Computed values

formula & symmetry & system & method & remark & result & lab value \\
\hline
rhombohedral MgSe₂ & R3̄m & +3.6% biaxial strain in the (0001) plane, other dimensions held & r²SCAN & - & energy relative to the unstrained structure 19.91 meV atom⁻¹; mean biaxial stress (tension positive) 3.301 GPa & - \\
monoclinic ZnGa₂SiAsP₃ & Cm & - & RPA@r2SCAN & - & ΔHf -0.43 eV/atom & - \\
monoclinic ordered Zn₀.₇₅Hg₀.₂₅Se & Cm & - & PBEsol & - & longitudinal sound speed in the polycrystalline material 3.831 km s⁻¹; vt (polycrystal) 1.930 km s⁻¹; θD from the mean sound velocity 223.8 K & - \\
trigonal Y₂SSeH₂ & P3̄m1 & - & r²SCAN & - & ΔHf -1.72 eV/atom & - \\
rhombohedral KRhSe₂ & R3m & +3% biaxial strain in the (0001) plane, other dimensions held & rev-vdW-DF2 & - & lowest optical phonon frequency at Γ (imaginary shown as negative) 90.78 1/cm & - \\
triclinic H₂InBr₅ & P1 & - & rVV10 & - & cell volume per atom 27.6 Å³ per atom & - \\
Mg2GeO4 & Fd-3m & -3% uniaxial strain along [001] & QSGW & - & calculated direct band gap 7.538 eV & Mg2GeO4 (spinel, Fd-3m): optical gap = 5.1 eV (film, spectroscopic ellipsometry) \\
Pb4GeSn3 & Cmm2 & +3.6% uniaxial strain along [001] & PBEsol & - & electronic density of states near the Fermi level (within about 0.2 eV) 0.216 states/eV per atom; energy relative to the unstrained structure 3.989 meV atom⁻¹; uniaxial stress σ (positive in tension) 0.900 GPa & - \\
rhombohedral La₂FeZnO₆ & R3̄ & - & PBEsol & - & unit cell dimension a 5.504 Å; lattice parameter c 13.06 Å; D_calc 7.200 g/cm3; average nearest-neighbor distance ⟨dNN⟩ 1.997 Å; minimum first-shell coordination distance d_min of La 2.406 Å; maximum distance from La to its first-shell neighbors 2.753 Å & - \\
Mg2ScSn & P4/mmm & at 6 GPa & BEEF-vdW & - & cell volume per atom 20.2 Å³ per atom & - \\
hexagonal CuSnAs & P6₃mc & - & PBEsol & - & cell volume per atom 21.9 Å³ per atom & - \\
HfZrO4 & Cmmm & - & r²SCAN & - & cell volume per atom 12.6 Å³ per atom & - \\
hexagonal rubidium cadmium trichloride & P6₃/mmc & +1.5% biaxial strain in the (10-10) plane & PBEsol & - & cell volume per atom 28.9 Å³ per atom & unstrained RbCdCl3 (Pnma): volume = 26.90 Å³/atom (diffraction) \\
Lu2ZrRh & P4/mmm & - & HSE06 & - & bulk modulus 85 GPa & - \\
tetragonal SrGaP & P4/nmm & on the lattice of SrSnP & HSE06 & - & lowest optical phonon frequency at Γ (imaginary shown as negative) -55.63 1/cm & - \\
tetragonal RuRh₃ & I4/mmm & - & HSE06 & without LO-TO splitting & maximum zone-center phonon frequency (no LO-TO splitting) 225 1/cm & - \\